Computed values

Ta2AsP (Imm2), (010)-oriented surface, 3.4 Å thick film by PET-MAD-S 1.6 (machine-learned potential) -> surface energy σ 1.89 J m⁻²
Ga4AsSb3 (Cm) by SevenNet-0 (machine-learned potential) -> atomic volume 28.4 Å³ per atom
Y2HfSiO7 (Cm) by MACE-MPA-0 (machine-learned potential) -> bulk modulus B0 106 GPa
VPtNi (Imm2) by DFT-PBEsol -> formation energy per atom -0.46 eV atom⁻¹
α-iron, (001)-oriented surface, 9.8 Å thick film by DFT-PBEsol -> vacuum work function 4.02 eV [lab value: work function 4.67 eV ((001) face)]
Au2P3 (C2/m) by LAK -> calculated energy gap between occupied and unoccupied states 0.000 eV
Sn2S3Se, neutral Se-on-S antisite (site 1 of 3) in a sheet, 36-atom supercell by r2SCAN+D3(BJ)-ATM -> electron affinity (EA) 5.22 eV
zincblende SiGe by HSEsol -> calculated smallest direct gap 2.459 eV
NbC (F-43m), (110) surface, 5.1 Å film by DFT (LDA) -> vacuum work function 4.02 eV [lab value: NbC (Fm-3m): work function 3.8 eV]
baddeleyite-type TaNO, Mo replacing Ta, 1 of 8 replaced by AM05+U -> total spin magnetic moment of the cell 1 μ_B, maximum spin magnetic moment on a single atom 0.873 μ_B
InBPAs (P3m1), Sn replacing As, 1 of 9 replaced by MS2 -> density of states N(E) averaged over approximately EF ± 0.4 eV 0.093 states/eV per atom
ZrVC2 (P4/mmm) by DFT (LDA) -> density of states N(E) averaged over approximately EF ± 0.4 eV 0.441 states/eV per atom
WMoGe2Si2, (100) film, thickness t ≈ 8 Å (ordered-cell indices), V substitution at the outermost Ge sites by DFT-PBE -> vacuum work function 3.99 eV
TiNbC (P3m1), (11-20)-oriented surface, 4.6 Å thick film by DFT-r2SCAN -> density of states N(E) averaged over approximately EF ± 0.2 eV 0.655 states/eV per atom
Au2Ag3Cu3 (P4mm), Cd substituting for Au (next to 4 Ag and 8 Cu), 1 in 8 by WC (remark: doubtful: it includes the strain energy of another functional's geometry) -> substitution energy E_sub 0.11 eV
TaNb2Ru9 (P-3m1), (0001)-oriented surface, 13.3 Å thick film by DFT-PBEsol -> density of states N(E) averaged over approximately EF ± 0.2 eV 1.027 states/eV per atom